* scheelite SrWO4 (space group I41/a): PET-OMAD-S (machine-learned potential) (remark: without LO-TO splitting) highest Γ-point phonon frequency 906 1/cm; vs lab value: highest zone-centre phonon 921 cm⁻¹ (room-temperature Raman scattering)
* HgMg3S2Se2 (space group No. 25): evGW@r2SCAN calculated energy gap 3.05 eV
* Cd3Hg2SeTe4 (space group No. 160), (10-10)-plane biaxial strain: -1.6%: SevenNet-0 (machine-learned potential) lowest optical-branch frequency at the BZ center (negative for an imaginary mode) 15.47 1/cm
* K2PtS2 (space group No. 36): N12 heat of formation -0.84 eV atom⁻¹
* Ga3AlPAs3 (space group No. 25), (001)-plane biaxial strain: +1.5%, cell clamped out of plane: DFT (PBEsol) strain energy E_s 5.035 meV atom⁻¹, mean biaxial stress (tension positive) 2.360 GPa
* SrCaPt2Ga2 (space group P-3m1), on the lattice of SrYPt2Ga2: SOGGA average DOS within approximately ±0.2 eV of the Fermi level 0.602 states/eV per atom
* Ti3S (space group No. 167): hybrid DFT (HSE06) mean atomic volume 16.7 Å^3/atom
* Li2SrTiO4 (space group I-42m): DFT (PBEsol) elastic stiffness c13 50.75 GPa, elastic stiffness c33 110.4 GPa, elastic stiffness c44 33.45 GPa, Poisson's ratio (Hill) 0.295, longitudinal wave speed c_L in a polycrystal 6.116 km s⁻¹, v_t (polycrystal) 3.296 km s⁻¹
* Rb4AuI3 (space group Cmmm): r2SCAN+D4 mean atomic volume 47.9 Å^3/atom
* Zr2In (space group No. 139): hybrid DFT (HSE06) lowest optical-branch frequency at the BZ center (negative for an imaginary mode) 106.2 1/cm
* Ag3AuSe2 (space group R32), +2% uniaxial strain along [11-20]: DFT (r2SCAN) a-axis length 7.332 Å, length of lattice vector c 8.502 Å, crystallographic density D_x 8.396 g cm⁻³, average nearest-neighbor distance ⟨d_NN⟩ 2.641 Å, minimum first-shell coordination distance d_min of Au 2.474 Å, maximum first-shell Au–neighbour separation r_max 2.474 Å; vs lab value: unstrained Ag3AuSe2 (fischesserite, I4132): density 9.05 g/cm³ (calculated from X-ray cell)
* Sr5MgS6 (space group C2/m), on the lattice of Ca5MgS6: DFT (PBEsol) lowest optical-branch frequency at the BZ center (negative for an imaginary mode) 112.5 1/cm, ε_∞ (isotropic average) 5.485, directionally averaged long-wavelength refractive index 2.342
* WAlS4 (space group No. 14): DFT (PBEsol) crystallographic density D_x 5.296 g cm⁻³, average nearest-neighbor distance ⟨d_NN⟩ 2.353 Å, a-axis length 6.821 Å, b lattice parameter 5.182 Å, length of lattice vector c 6.845 Å, interaxial angle β in the conventional cell 118.5 degrees
* Hf4SSe7 (space group No. 156): DFT (r2SCAN) (remark: doubtful: it includes the strain energy of another functional's geometry) heat of formation -1.58 eV atom⁻¹
* FrInTe2 (space group No. 194), keeping the FrLuTe2 lattice: hybrid DFT (HSE06) (remark: without LO-TO splitting) highest Γ-point phonon frequency 157 1/cm
* Mg3Cd2O5 (space group No. 71), keeping the Mg3Zn2O5 lattice: hybrid DFT (HSE06) calculated direct band gap 4.312 eV
* Sn4Se7S (space group No. 160): MACE-MPA-0 (machine-learned potential) heat of formation -0.37 eV atom⁻¹
* V3Te2 (space group No. 139): r2SCAN+rVV10 mean atomic volume 19.2 Å^3/atom
* γ′-trinickel aluminide, (001)-plane biaxial strain: +1.6%: optB86b-vdW+SOC average DOS within approximately ±0.2 eV of the Fermi level 0.944 states/eV per atom, maximum atom-resolved spin moment 0.235 μB, maximum magnitude of the site-projected orbital moment 0.015 μB; vs lab value: unstrained Ni3Al (cubic Cu3Au type (L1_2), Pm-3m): ordered moment 0.075 μB (for Ni, magnetisation)
* Y6MoO12 (space group No. 148), under uniaxial strain of +3% in the [11-20] direction, other dimensions fixed: DFT (PBEsol) strain energy E_s 8.194 meV atom⁻¹, tension-positive uniaxial stress 6.317 GPa
* AcLaTl2SeS3 (space group Pm): DFT (r2SCAN) (remark: doubtful) electron band mass 0.97 m₀
* CoCu5 (space group Cmmm): EAM (force field) (remark: without LO-TO splitting) highest Γ-point phonon frequency 285 1/cm
* Ga4AlP2N2Sb (space group No. 44): PET-MAD-S 1.6 (machine-learned potential) mean atomic volume 17.3 Å^3/atom
* Be2SSe (space group No. 115), ε_[110] = -0.8%, uniaxial: DFT (r2SCAN) strain energy E_s 0.387 meV atom⁻¹, tension-positive uniaxial stress -0.913 GPa